{"compound": "tetragonal La2Fe2In", "space_group": "P4/mbm", "method": "DFT-PBE", "highest spin moment of any atom [μB]": 2.090}
{"compound": "rhombohedral FeNiTi2O6", "space_group": "R3", "method": "DFT-PBE", "highest spin moment of any atom [μB]": 3.666}
{"compound": "CuIn2Al3O8", "space_group": "Cm", "system": "+1.6% biaxial strain in the (001) plane", "method": "DFT-r2SCAN", "highest spin moment of any atom [μB]": 0.085}
{"compound": "monoclinic NiWO4", "space_group": "P2/c", "system": "spins ferromagnetic", "method": "DFT-HSE06", "highest spin moment of any atom [μB]": 1.727, "lab value": "NiWO4 (P2/c): ordered moment = 2.25 μB (single crystal, for Ni, single-crystal neutron diffraction)"}
{"compound": "lacunar spinel Mo4GaSe8", "system": "+1% biaxial strain in the (111) plane", "method": "PBE+rVV10L", "remark": "doubtful: the cells may differ in a second way, such as a distortion that only some of them made, so their differences needn't come from the stated change", "highest spin moment of any atom [μB]": 0.244}
{"compound": "orthorhombic Cr2Re2O9", "space_group": "Fdd2", "method": "DFT-r2SCAN", "highest spin moment of any atom [μB]": 2.800}
{"compound": "cubic Ba2TiMnO6", "space_group": "Fm-3m", "method": "DFT-r2SCAN", "remark": "not the ground state", "highest spin moment of any atom [μB]": 2.737}
{"compound": "triclinic Ba2LaRuO6", "space_group": "P-1", "method": "DFT-PBEsol", "highest spin moment of any atom [μB]": 1.498, "lab value": "ordered moment = 1.96 μB (powder, for Ru, neutron diffraction)"}
{"compound": "hexagonal Eu3GaAl2Si3", "space_group": "P63/mmc", "method": "PBE+U", "highest spin moment of any atom [μB]": 6.730}
{"compound": "colquiriite-type LiCaVF6", "method": "PBE+U", "highest spin moment of any atom [μB]": 1.890}
{"compound": "monoclinic BiNiWO6", "space_group": "C2/m", "method": "DFT-r2SCAN", "highest spin moment of any atom [μB]": 1.640}
{"compound": "EuOs2B2", "space_group": "Fddd", "method": "PBE+U", "highest spin moment of any atom [μB]": 6.640}
{"compound": "orthorhombic CdMnTe2", "space_group": "Cmmm", "system": "+2% biaxial strain in the (100) plane", "method": "PW91", "highest spin moment of any atom [μB]": 4.315}
{"compound": "tetragonal TiFe15Al4", "space_group": "P4/mmm", "method": "DFT-PBE", "highest spin moment of any atom [μB]": 2.360}
{"compound": "trigonal Re2Mn4O9", "space_group": "P-3c1", "method": "PBE+U", "highest spin moment of any atom [μB]": 4.560}
{"compound": "monoclinic MnS2O6", "space_group": "P21/c", "method": "PBE+U", "highest spin moment of any atom [μB]": 4.560}
{"compound": "monoclinic Sr5V2BiO10", "space_group": "Cm", "method": "PBE+U", "highest spin moment of any atom [μB]": 1.780}
{"compound": "orthorhombic Rb2V2Zn5Sb2", "space_group": "Cmcm", "method": "DFT-PBE", "highest spin moment of any atom [μB]": 0.510}
{"compound": "cubic Zr9Co7In14", "space_group": "Fm-3m", "method": "DFT-PBE", "highest spin moment of any atom [μB]": 1.510}
{"compound": "hexagonal MnSe", "space_group": "P63/mmc", "system": "+0.5% uniaxial strain along [0001]", "method": "DFT-PBEsol", "highest spin moment of any atom [μB]": 3.857, "strain energy E_s [meV atom⁻¹]": 0.122, "σ_uniaxial (tensile > 0) [GPa]": 0.504}
{"compound": "cubic CuAlCr4S8", "space_group": "F-43m", "method": "PW91", "highest spin moment of any atom [μB]": 2.685, "lab value": "ordered moment = 2.2 μB (for Cr, 2 K, powder neutron diffraction)"}
{"compound": "orthorhombic FeSO4", "space_group": "Cmcm", "system": "on the lattice of FeSeO4", "method": "DFT-PBEsol", "highest spin moment of any atom [μB]": 2.639, "lab value": "unstrained FeSO4 (CrVO4 type, Cmcm): ordered moment = 4.1 μB (for Fe)"}
{"compound": "orthorhombic SrLaCoO4", "space_group": "Cmcm", "method": "DFT-PBEsol", "remark": "doubtful", "highest spin moment of any atom [μB]": 1.047}
{"compound": "CdCl2-type NiCl2", "system": "-1.5% biaxial strain in the (0001) plane", "method": "LDA+U", "highest spin moment of any atom [μB]": 1.671, "lab value": "unstrained NiCl2 (R-3m): ordered moment = 2.11 μB (for Ni)"}